Simulation summary

According to PBEsol, trigonal Ti₂Nb₃CrN₆ [P3m1, No. 156] has a volume of 9.8 Å³ per atom.

According to r²SCAN+D3(BJ), InGa3SeS3 [P3m1] has a hole mass (harmonic mean over directions) of 0.385 m_e.

At the PBEsol level, Sc2YAlN4 [Cm] (remark: doubtful) shows a static dielectric constant of 45.3.

At the PBE level, monoclinic Co₂NiSi₆ [C2/m, No. 12] (chemically ordered, C2/m) shows a density of states within about 0.4 eV of the Fermi level of 0.234 states/eV per atom.

At the LDA level, Pd3P2S8 [P-3m1] shows a calculated smallest direct gap of 1.496 eV.

According to PBE, a sheet of GeSb2Te4 (+2% uniaxial strain along a shortest lattice vector, other dimensions held) has a mean distance to the nearest neighbour of 3.008 Å, a height between the outermost atoms of 10.78 Å, a shortest distance from Ge to its first shell of neighbours of 3.012 Å and a longest distance from Ge to its first shell of neighbours of 3.027 Å.

At the MACE-MPA-0 (machine-learned potential) level, monoclinic CaSc₂ZrO₆ [P2₁/c, No. 14] shows a volume of 13.1 Å³ per atom.

When Ge (Fd-3m) is measured, the volume is 22.64 Å³/atom (298 K, diffraction). According to GFN1-xTB (tight binding), β-tin Ge [I4₁/amd, No. 141] has a volume of 19.2 Å³ per atom.

Experiment gives Pt0.5Ni0.5 (alloy, disordered fcc, Fm-3m) at ambient pressure a band gap of 0 eV (a metal, no gap). According to PW91, cubic NiPt [Pm-3m, No. 221] (pressure: 1.5 GPa) has a calculated band gap of 0.00 eV.

Experimentally, Te (P3121) has a shear modulus of 16.7 GPa (polycrystal, 298 K), a Young's modulus of 41.2 GPa (291 K), a C11 of 32.6 GPa (at room temperature, on a single crystal), a C12 of 9 GPa (single crystal, 293 K, ultrasonic), a C13 of 25 GPa (single crystal, 295 K, sound velocity) and a C33 of 70.8 GPa (single crystal). According to LDA, trigonal Te [P3₁21, No. 152] (remark: doubtful) has a shear modulus (Hill average) of 25.65 GPa, a Young's modulus (Hill average) of 63.68 GPa, an elastic constant C11 of 60.63 GPa, an elastic constant C12 of 15.18 GPa, an elastic constant C13 of 37.61 GPa and an elastic constant C33 of 95.12 GPa.

In experiments on unstrained MgO (Fm-3m), the band gap is 7.83 eV. According to PBEsol+D3(BJ), B1 MgO (under uniaxial strain of +1.5% in the [111] direction) has a calculated smallest direct gap of 4.520 eV.

At the r2SCAN level, tetragonal Cr₂In [I4/mmm, No. 139] (strained +1.8% in shear between [100] and [001]) shows a mean distance to the nearest neighbour of 2.504 Å, a shortest distance from Cr to its first shell of neighbours of 2.355 Å and a longest distance from Cr to its first shell of neighbours of 2.400 Å.

At the PBE level, trigonal Ge₂Y₂Te₅ [P-3m1, No. 164] (remark: doubtful: it includes the strain energy of another functional's geometry) shows a formation energy of -0.77 eV per atom.

According to PBEsol, Fe2CoNi2 [R-3m] has a formation energy of 0.04 eV per atom.

At the PBEsol level, rhombohedral InGaO₃ [R32, No. 155] shows a bulk modulus of 190 GPa.

According to PBEsol, GeC [Cm] has a lattice constant a of 10.12 Å, a lattice constant b of 2.936 Å, a lattice constant c of 6.897 Å, a density of 5.716 g/cm³, a mean distance to the nearest neighbour of 1.851 Å and a β of the conventional cell of 106.3 °.

According to MACE-MPA-0 (machine-learned potential), orthorhombic ScTaV₂Re₂ [Imm2, No. 44] (strained +3.38% in shear between [001] and [010]) has an energy relative to the unstrained cell of 4.018 meV/atom and a shear stress of 2.326 GPa.

At the PBE+U level, orthorhombic Zn₃B₂VO₈ [Pmc2₁, No. 26] shows a net magnetic moment of 0.07 μB per atom.

According to PBE, monoclinic Ti₄GeSi₇ [C2, No. 5] has a lattice constant a of 4.840 Å, a lattice constant b of 8.300 Å, a lattice constant c of 8.605 Å, a density of 4.426 g/cm³, a mean distance to the nearest neighbour of 2.545 Å and a β of the conventional cell of 90.03 °.

At the PBE level, Ag2CO3 [C2/c] shows a lowest optical phonon at the zone centre (negative if imaginary) of -80.48 cm⁻¹, a mean electronic relative permittivity of 4.125 and a long-wavelength refractive index (mean over directions) of 2.031.

According to PBEsol, Ca2Br3Cl [Pm] has a volume of 30.8 Å³ per atom.

According to HSE06, hexagonal KZnSb [P6₃mc, No. 186] has a calculated smallest direct gap of 0.891 eV.

According to PBEsol, rhombohedral Sb₁₀Te₃ [R-3m, No. 166] ((0001) in-plane biaxial strain of +3%, no out-of-plane cell relaxation) has a mean distance to the nearest neighbour of 3.011 Å, a shortest distance from Te to its first shell of neighbours of 3.050 Å and a longest distance from Te to its first shell of neighbours of 3.497 Å.

When CsPbI3 (Pnma) is measured, the formation enthalpy is -538.9 kJ/mol (solution calorimetry in DMSO). According to PBEsol, alpha-CsPbI3 [Pm-3m] has a formation energy of -1.16 eV per atom.